Simulation summary

HfNb3C2N2 [P-6m2], on the lattice of TiNb3C2N2 by MACE-MPA-0 (machine-learned potential) -> bulk elastic modulus 396 GPa
CuAu-ordered AlGaN2 [P-4m2] by GGA-PBEsol -> bulk elastic modulus 195 GPa
rock-salt cadmium(II) sulfide [Fm-3m] by DFT-LDA -> bulk elastic modulus 86 GPa [expt.: CdS (P63mc): bulk modulus = 64.3 GPa]
Cl3KPb [Pm-3m] by vdW-DF-cx -> bulk elastic modulus 29 GPa
As5In8P3 [P2] by MACE-MPA-0+D3(BJ) (machine-learned potential) -> bulk elastic modulus 64 GPa
In4Al2P3As3 [Cm] by PET-OMat-S (machine-learned potential) -> bulk elastic modulus 59 GPa
Ge5S2Se3 [C2/m] by MACE-MPA-0 (machine-learned potential) -> bulk elastic modulus 64 GPa
α-stannous oxide [P4/nmm], P4/nmm symmetry prior to optimization by DFT-LDA -> bulk elastic modulus 46 GPa [expt.: bulk modulus = 35 GPa (powder, energy-dispersive X-ray diffraction under pressure)]
SiSn [P-3m1] by GGA-PBEsol -> bulk elastic modulus 56 GPa
B2NP [P-6m2] by GFN1-xTB (tight binding) (remark: doubtful: it relaxed to a cell whose proportions differ from the given one's by over 8%) -> bulk elastic modulus 107 GPa
SeSn2Te [R-3m], in the Pb2SeTe lattice by GGA-PBE -> bulk elastic modulus 32 GPa
IrWS [Pmn21] by PET-MAD-S 1.6 (machine-learned potential) (remark: doubtful: it relaxed to a cell whose proportions differ from the given one's by over 8%) -> bulk elastic modulus 190 GPa